* MgSnN2 (P-6m2), neutral Sn vacancy, 32-atom cell: PBEsol density of electronic states g(E) within roughly 0.4 eV on either side of the Fermi level 0.542 states/eV per atom
* Cr2NCl (P3m1), (11-20) surface, 9.4 Å film: PBE (remark: doubtful) density of electronic states g(E) within roughly 0.2 eV on either side of the Fermi level 0.752 states/eV per atom
* cubic ordered Cs0.5Rb0.5SbO3 (Fm-3m, cubic), substitutional Sn on the Sb site, Sn doping level: 12.5%: PBEsol a 8.195 Å, average distance from the dopant site to its 6 nearest neighbors 2.110 Å, per-atom volume change ΔV/V0 0.689 %
* rhombohedral bismuth telluride (R-3m, rhombohedral), two-dimensional (2D) nanosheet, 2L: AM05 calculated electronic band gap 0.56 eV; vs experiment: Bi2Te3 (rhombohedral tetradymite, R-3m): band gap 0.14 eV (film, 10 layers, 300 K, ARPES)
* rhombohedral InSbSTe2 (R3m, rhombohedral), two-dimensional (2D) nanosheet, 2L: r2SCAN+D3(BJ) (remark: doubtful) CBM depth below vacuum 4.92 eV
* orthorhombic rhodium germanide (Pnma, orthorhombic), (001) slab, 12.9 Å thick film: PET-OMat-S (machine-learned potential) surface energy 1.38 J m⁻²
* rhombohedral CuInSSe (R3m, rhombohedral), (11-20) slab, 8.0 Å thick film: PBE CBM depth below vacuum 4.42 eV
* Sc4GaN5 (C2/m): PBEsol bulk modulus K 216 GPa
* orthorhombic WNbO4 (Cmmm, orthorhombic), (010) slab, 3.5 Å thick film: r2SCAN electron work function 5.06 eV
* beta-Si3N4 (P63/m), (0001) surface, 7.3 Å film: HSEsol calculated minimum vertical band gap 3.184 eV; vs experiment: bulk Si3N4 (cubic spinel, Fd-3m): band gap 4.8 eV (powder, soft X-ray absorption and emission spectroscopy)
* trigonal CrMn3Te4 (P-3m1, trigonal), (10-10) slab, 7.1 Å thick film: PBE (remark: not the ground state; doubtful: it includes the strain energy of another functional's geometry) surface energy 0.36 J m⁻²
* B1 scandium nitride, (001) slab, 9.0 Å thick film: PW91 (remark: doubtful: it includes the strain energy of another functional's geometry) surface energy 1.28 J m⁻²